Simulation summary

We ran r2SCAN on WIr2Al (Fm-3m) (remark: doubtful: it includes the strain energy of another functional's geometry) and found that its formation energy per atom is -0.14 eV per atom.
When Mn3Pt (P-4m2, tetragonal) (-0.75% biaxial strain in the (001) plane) is calculated with PBEsol, the out-of-plane strain ε⊥ for the (001) orientation is 0.586 %.
When Cs2TlBiBr6 (Fm-3m, cubic) is calculated with PBE, the a-axis length is 12.10 Å, the crystal density is 4.348 g cm⁻³ and the average nearest-neighbor distance is 3.187 Å.
When K2CuF4 (Fmmm) is calculated with LAK (remark: not the ground state), the magnetization M is 0.00 μ_B/atom.
We ran PBE+D3(BJ) on CsLaNF (R3m, rhombohedral) (+3% uniaxial strain along [11-20]) and found that its computed Eg^dir is 1.620 eV.
We ran GFN1-xTB (tight binding) on Ga8PAs7 (Cm) (+3.6% shear strain between [001] and [010]) and found that its strain-induced change in total energy is 3.081 meV per atom and its shear component of the stress tensor is 1.169 GPa.
We ran PBE on NaAsF6 (R-3, rhombohedral) (remark: without LO-TO splitting) and found that its highest-frequency Γ mode without LO–TO splitting is 645 cm-1.
We ran PBEsol on ordered Sc0.5Al0.5N (P4/mmm, tetragonal) (+0.8% biaxial strain in the (110) plane) and found that its harmonic average of the effective mass of holes over crystal directions is 0.264 m₀, its strain-induced change in total energy is 1.710 meV per atom and its average in-plane stress (tensile positive) is 3.569 GPa.
When hexagonal Ge2Sb2Te5 (+1% uniaxial strain along [1-100]) is calculated with vdW-DF-C09, the computed Eg^dir is 0.196 eV. When unstrained Ge2Sb2Te5 (hexagonal, P-3m1) is measured, the optical gap is 0.5 eV.
When a two-dimensional crystal of NiI2 is calculated with HSE06, the ionization energy is 6.43 eV.
We ran PBE on CoWP (Pnma, orthorhombic) (+0.5% biaxial strain in the (001) plane) and found that its d_max from P to its first coordination shell is 2.627 Å and its out-of-plane strain ε⊥ for the (001) orientation is -0.408 %.
When a two-dimensional crystal of AuHO2 (-1.5% uniaxial strain along a shortest lattice vector) is calculated with PBE0@PBE, the computed Eg^dir is 4.490 eV.
When ordered Ca0.5Sr0.5HfO3 (Pmm2, orthorhombic) is calculated with PBEsol, the computed electronic band gap is 3.54 eV.
We ran EAM (force field) on CoCu2Al (R3m) (remark: without LO-TO splitting) and found that its highest-frequency Γ mode without LO–TO splitting is 290 cm-1.
We ran r2SCAN on beta-Zr (Im-3m) (at 1 GPa) and found that its V/N is 22.7 A^3/atom. As measured, Zr (Im-3m) at ambient pressure has a volume of 23.72 Å³/atom (diffraction).
When S2SiO6 (P2_1/c, monoclinic) is calculated with LDA, the formation energy per atom is -1.97 eV per atom.
We ran PBEsol on ordered Hf0.5Ti0.5NbN2 (P2/m, monoclinic) and found that its density of states N(E) averaged over approximately EF ± 0.2 eV is 0.409 states/eV per atom.
We ran PET-OMat-S (machine-learned potential) on WTeO6 (P2_1, monoclinic) and found that its min. optical phonon freq. at Γ (imag. as negative) is 19.61 cm-1.
When La2GeBr2 (R-3m, rhombohedral) is calculated with rev-vdW-DF2, the average electron effective mass is 0.36 m₀.
We ran PET-OMat-S (machine-learned potential) on MnFe2 (P-3m1, trigonal) (-1.5% biaxial strain in the (0001) plane) and found that its V/N is 10.5 A^3/atom.
When BiTaTe4 (P-6m2) is calculated with PBE+D3(BJ), the crystal density is 8.788 g cm⁻³, the average nearest-neighbor distance is 2.967 Å, the a-axis length is 3.692 Å, the cell parameter along the c axis is 14.41 Å and the average distance from the Te site to its 3 nearest neighbors is 2.967 Å.
We ran PBE on ScSi2NbO8 (I-4m2, tetragonal) (on the lattice of LuSi2NbO8) (remark: without LO-TO splitting) and found that its highest-frequency Γ mode without LO–TO splitting is 961 cm-1.
When FeCoPtNi (Pmmm, orthorhombic) (at 1.5 GPa) is calculated with EAM (force field), the V/N is 11.6 A^3/atom.
We ran PET-MAD-S 1.6 (machine-learned potential) on ZrTa2Mo3C6 (P2/m, monoclinic) and found that its V/N is 11.0 A^3/atom.
We ran PBE on a two-dimensional crystal of AlCl3 and found that its ionization energy is 7.95 eV.
We ran PBE+U on KFeSi2O6 (C2/c, monoclinic) and found that its largest on-site spin moment is 4.340 μ_B.
When MgLaAlO4 (I4mm) is calculated with PBEsol, the harmonic average of the effective mass of holes over crystal directions is 1.998 m₀.
When Ag3CuI4 (P-43m, cubic) (+2.4% biaxial strain in the (110) plane) is calculated with PBE, the average electron effective mass is 0.17 m₀.
When Co3Ge2 (P-6m2, hexagonal) (-0.75% uniaxial strain along [0001]) is calculated with optB88-vdW, the magnetization M is 0.36 μ_B/atom.
We ran MACE-MPA-0 (machine-learned potential) on Li6PtPb2 (P-62m, hexagonal) and found that its V/N is 18.7 A^3/atom.
We ran PBEsol on cubic perovskite LaAlO3 (+2.4% biaxial strain in the (111) plane) and found that its strain-induced change in total energy is 16.74 meV per atom and its average in-plane stress (tensile positive) is 10.31 GPa.
When Hf5SnN6 (C2/m, monoclinic) (-2.4% biaxial strain in the (010) plane) is calculated with PBEsol, the V/N is 11.7 A^3/atom.